* hcp Fe [P63/mmc], (0001) surface, 7.6 Å film: DFT-PBEsol (remark: doubtful) D(E) averaged from about 0.2 eV below to about 0.2 eV above EF 1.573 states/eV per atom
* α-PbO2 [Pbcn], (100) surface, 7.6 Å film: DFT-PBEsol IP 7.78 eV
* SbBr3 [C2/m]: DFT (LDA) theoretical electronic band gap 2.07 eV
* (001) rock-salt muriate of potash surface, 6.2 Å film: PBE+D3(BJ) IP 6.23 eV [lab value: KCl (Fm-3m): ionisation energy = 8.6 eV (slow-electron absorption)]
* CrTiN2 [P4/mmm]: MACE-MPA-0 (machine-learned potential) ΔHf -1.08 eV per atom
* RuVTiC [P-3m1]: DFT-r2SCAN ΔHf -0.57 eV per atom
* Fe3Re [P63/mmc]: DFT-PBEsol D(E) averaged from about 0.2 eV below to about 0.2 eV above EF 1.003 states/eV per atom
* (10-10) layered hexagonal aluminium nitride surface, 11.5 Å film: PBE+D3(BJ) theoretical smallest valence-to-conduction band gap at the same k-point 1.762 eV [lab value: AlN (F-43m): smallest direct gap = 5.93 eV (film, spectroscopic ellipsometry)]
* (110) ordered Mg0.5Cd0.5Se surface [I-42d], 12.7 Å film: DFT-PBE (remark: doubtful: it includes the strain energy of another functional's geometry) surface formation energy 0.40 J m-2
* CuCoSi4 [R-3m]: DFT-PBE bulk modulus B 135 GPa
* (10-10) NbZr2C2N surface [P-3m1], 8.4 Å film: PET-OMAD-S (machine-learned potential) surface formation energy 3.52 J m-2
* CdGa2Se4 (cadmium selenogallate) [C2]: DFT-r2SCAN cell volume per atom 26.1 Å3/atom [lab value: CdGa2Se4 (I-4): volume = 25.28 Å³/atom (diffraction)]
* AlScMgO4 [R3m]: rigid-ion Morse (force field) cell volume per atom 10.8 Å3/atom
* (100) Al5Ni2CoRh2 surface [C2/m], 5.9 Å film: PW91 theoretical electronic band gap 0.00 eV
* (10-10) delta-SnAu surface [P63/mmc], 7.5 Å film: PET-MAD-S 1.6 (machine-learned potential) surface formation energy 0.67 J m-2
* ordered Mg0.625Hg0.375 [P63/mcm]: DFT-PBE D(E) averaged from about 0.4 eV below to about 0.4 eV above EF 0.322 states/eV per atom